As measured, ZrN (Fm-3m) has a work function of 3.9 eV. Within PBEsol, rock-salt zirconium mononitride (1 1 0) (thickness t = 6.5 Å) is found to have an electron work function of 3.0 eV.
Within PET-OMat-S (machine-learned potential), Mn3Sn (0001) (P63/mmc) (thickness t = 8.5 Å) is found to have a surface energy per unit area of 1.4 J/m^2.
In experiments on MnBi2Te4 (R-3m), the volume is 31.69 Å³/atom (diffraction). MnBi2Te4 (R-3m) was studied in PBE+D3(BJ), where its atomic volume equals 30 Å³/atom.
Within LDA, Al_{Mg} (site 2 of 2) in CdMg3O4 (P-4m2) (substitution level 1/12) (remark: doubtful: it includes the strain energy of another functional's geometry) is found to have a substitution energy of -1.1 eV.
W_{Nb} in NbMoN2 (P-6m2) (substitution level 1/8) was studied in PBE, where its DOS within ~0.4 eV of EF equals 0.432 states/eV per atom.
Within LDA, a freestanding sheet of SnPtS4 (C2/m) (layer count 4) is found to have an average electron effective mass of 0.47 mₑ.
Si substituting for B in KBBF (KBe2BO3F2) (R32) (1 in 4) was studied in revPBE, where its total spin magnetic moment of the cell equals 1 μB and its largest single-site spin moment (m_max) equals 0.579 μB.
The (110) surface of CoNiAl2 (P4/mmm) (8.2 Å film) was studied in PBE, where its electron work function equals 4.8 eV.